## HfCo2 (Fd-3m), Ni substituting for Co, 1 in 16
PBEsol results
energy of substitution: -0.1 eV

## indium phosphide (InP)
PET-MAD-S 1.6+D3(BJ) (machine-learned potential) results
Hill shear modulus: 29.80 GPa
VRH-averaged elastic modulus E: 77.80 GPa
elastic stiffness coefficient c11: 90.92 GPa
elastic stiffness coefficient c12: 54.33 GPa
elastic stiffness coefficient c44: 41.34 GPa
VRH Poisson's ratio: 0.305
experiment: shear modulus = 34 GPa, Young's modulus = 89 GPa, C11 = 101.1 GPa, C12 = 57.6 GPa (cubic ZnS structure), C44 = 46 GPa, Poisson's ratio = 0.36

## TiSn2Se6 (C2/m)
PBE+D3(BJ) results
lattice parameter a: 13.28 Å
b-axis length: 3.740 Å
lattice parameter c: 8.921 Å
mass density: 5.825 g/cm³
average distance from each atom to its closest neighbor: 2.639 Å
interaxial angle β in the conventional cell: 102.4 degrees

## Sn2GeSi9 (P31m), neutral Cu interstitial, 36-atom cell, from the pure elements
r²SCAN+rVV10 results
energy of formation: 1.4 eV